First-principles data

HgS (mercury sulfide) in P63mc (P63mc starting geometry (form 2)) was studied in Stillinger-Weber (force field), where its V/N equals 25.1 Å3/atom. As measured, HgS (F-43m) has a volume of 25.05 Å³/atom (diffraction).
Within GFN1-xTB (tight binding), W2Mo2S3Se5 in P3m1 is found to have a V/N of 18.6 Å3/atom.
ordered Sn0.5Si0.5O2 in P2 (P = 1.5 GPa) was studied in PBEsol, where its V/N equals 13.4 Å3/atom.
Within MACE-MPA-0 (machine-learned potential), Ba2PbO4 (barium orthoplumbate) in Pbam is found to have a V/N of 18.5 Å3/atom. In experiments on Ba2PbO4 (I4/mmm), the volume is 17.44 Å³/atom (diffraction).
the potassium scandium zirconium oxide KScZr2O6 in Amm2 was studied in MACE-MPA-0 (machine-learned potential), where its V/N equals 14.8 Å3/atom.
Within PBEsol, CuAu-ordered In0.5Ga0.5Sb (uniaxial strain ε = +1% along [110]) is found to have a V/N of 31.7 Å3/atom.
GeO2 in P43212 was studied in r²SCAN, where its V/N equals 14.7 Å3/atom. As measured, GeO2 (P42/mnm) has a volume of 9.23 Å³/atom (diffraction).
TiSi2N4 in Cc was studied in PET-OMAD-S (machine-learned potential), where its V/N equals 10.3 Å3/atom.
C15 Ir2Y ((001)-plane biaxial strain: +1%) was studied in PBEsol, where its V/N equals 17.7 Å3/atom. In the lab, unstrained Ir2Y (Fd-3m) shows a volume of 17.75 Å³/atom (diffraction).
hexagonal zinc selenide was studied in r²SCAN, where its V/N equals 22.7 Å3/atom. Measurements on ZnSe (P63mc) find a volume of 22.39 Å³/atom (diffraction).
Hg2AsBr in P3m1 was studied in PBE, where its V/N equals 34.4 Å3/atom.
Within AM05, intermetallic CuAl in Pm-3m is found to have a V/N of 13.0 Å3/atom. When CuAl (C2/m) is measured, the volume is 14.03 Å³/atom (diffraction).
InGe in I-4m2 was studied in PET-OMat-S (machine-learned potential), where its V/N equals 23.5 Å3/atom.
ordered Ge0.75Si0.25O2 in C2/m (uniaxial strain ε = +1% along [001]) was studied in LAK, where its V/N equals 9.1 Å3/atom.
Within PET-OMat-S (machine-learned potential), ZnCuPI in Pmm2 (P = 1 GPa) is found to have a V/N of 23.4 Å3/atom.
MgIn2Te4 (magnesium indium telluride) in I-4 was studied in AM05, where its V/N equals 35.2 Å3/atom.